{"compound": "hexagonal Gd2O3 (0001)", "system": "11.7 Å thick film", "method": "DFT (PBEsol)", "ionization energy [eV]": 5.85}
{"compound": "Mg2Zn4S3Te3", "space_group": "Cm", "method": "DFT (PBEsol)", "remark": "doubtful", "static dielectric constant": 9.8}
{"compound": "rutile MnO2", "experimental value": "ordered moment 2.34 μB (for Mn)", "method": "DFT (PBE)", "remark": "not the ground state", "largest spin moment on one atom [μB]": 2.423}
{"compound": "TiNbAl6", "space_group": "No. 12", "system": "gallium substituting for aluminum (next to 8 Al, 1 Nb and 3 Ti), on 1 of 18 sublattice sites", "method": "r2SCAN+D3(BJ)", "density of states within about 0.4 eV of the Fermi level [states/eV per atom]": 0.296}
{"compound": "Ni3Ag3Al2", "space_group": "No. 25", "method": "DFT (PBEsol)", "remark": "doubtful: it includes the strain energy of another functional's geometry", "formation energy [eV/atom]": -0.08}
{"compound": "CoSBr", "space_group": "No. 59", "system": "two-dimensional crystal, 4L", "method": "vdW-DF-cx", "work function [eV]": 5.77}
{"compound": "Mg2Zn2SeTe3", "space_group": "No. 25", "method": "DFT (PBE)", "mean electron effective mass [m_e]": 0.13}
{"compound": "ScAl2Ru3", "space_group": "No. 164", "method": "PET-MAD-S 1.6 (machine-learned potential)", "bulk modulus [GPa]": 178}